PET-OMat-S (machine-learned potential) predicts that Al4CoCu5 (P4/mmm) has a mean atomic volume of 12.8 Å^3/atom.
WC predicts that antiperovskite InNTi3 (under uniaxial strain of -1.6% in the [001] direction) has a mean atomic volume of 14.3 Å^3/atom.
r²SCAN predicts that AlGaN2 (Cm) (-0.8% equibiaxial strain in (001)) has a mean atomic volume of 10.8 Å^3/atom.
vdW-DF2 gives GeHfOs4Zn2 (P4/mmm) a mean atomic volume of 16.1 Å^3/atom.
GGA-PBEsol gives Hg4Se4TeZn (Imm2) (+2% equibiaxial strain in (001)) a mean atomic volume of 29.0 Å^3/atom.
PET-OMAD-S (machine-learned potential) predicts that Hf5As4 (I4/m) has a mean atomic volume of 21.7 Å^3/atom.
MS0 gives CdSbAs (P3m1) a mean atomic volume of 24.3 Å^3/atom.
r²SCAN predicts that Co3Ni2PtW2 (Pmm2) has a mean atomic volume of 12.1 Å^3/atom.
In the lab, C10H14MgN4O8 (P-1) at ambient pressure shows a volume of 9.69 Å³/atom (293 K, diffraction). HSE06+D3 predicts that C10H14MgN4O8 (P-1) (at 1 GPa) has a mean atomic volume of 8.8 Å^3/atom.
As measured, Bi2O6Sr (P-31m) at ambient pressure has a volume of 15.77 Å³/atom (diffraction). GGA-PBEsol gives Bi2O6Sr (P-31m) (at p = 7.5 GPa) a mean atomic volume of 14.7 Å^3/atom.
Experiment gives unstrained Ga2Se3 (Cc) a volume of 24.56 Å³/atom (diffraction). HSE gives beta-Ga2Se3 (under uniaxial strain of +1% in the [010] direction) a mean atomic volume of 25.5 Å^3/atom.
r2SCAN+rVV10 gives Al2O6PbSn (Amm2) a mean atomic volume of 11.1 Å^3/atom.
As measured, Al2MgO4 (Fd-3m) has a volume of 9.45 Å³/atom (diffraction). GGA-PBEsol gives Al2MgO4 spinel (Fd-3m) a mean atomic volume of 9.5 Å^3/atom.
MACE-MPA-0+D3(BJ) (machine-learned potential) predicts that Ca3GeSiSr (P1) has a mean atomic volume of 27.7 Å^3/atom.
r²SCAN predicts that Zr3Sc3Rh4In6 (Amm2) (at 4 GPa) has a mean atomic volume of 19.3 Å^3/atom.
r²SCAN predicts that InGa6P7 (R3) has a mean atomic volume of 21.0 Å^3/atom.
r²SCAN predicts that LuNiSi2 (Cmcm) has a mean atomic volume of 15.0 Å^3/atom.
r2SCAN+rVV10 gives GeClBr (C2/m) (at 4 GPa) a mean atomic volume of 24.3 Å^3/atom.
N12 gives AgBiSr2 (P4/mmm) (input structure: variant 2 in space group P4/mmm) a mean atomic volume of 31.9 Å^3/atom.
GGA-PBEsol predicts that GaMn4Os (C2/m) (remark: doubtful) has a mean atomic volume of 12.1 Å^3/atom.
r²SCAN predicts that Ga9Mn3Y (C2/m) (under uniaxial strain of +1.5% in the [001] direction) (remark: doubtful) has a mean atomic volume of 16.2 Å^3/atom.
LDA predicts that AlCFeSc2 (P4/mmm) has a mean atomic volume of 14.3 Å^3/atom.
PET-OMat-S (machine-learned potential) gives Pd5Mn2Sb (I4/mmm) (remark: not the ground state) a mean atomic volume of 15.8 Å^3/atom.
r²SCAN gives AlGa2Ir2NiTi3 (Amm2) a mean atomic volume of 14.6 Å^3/atom.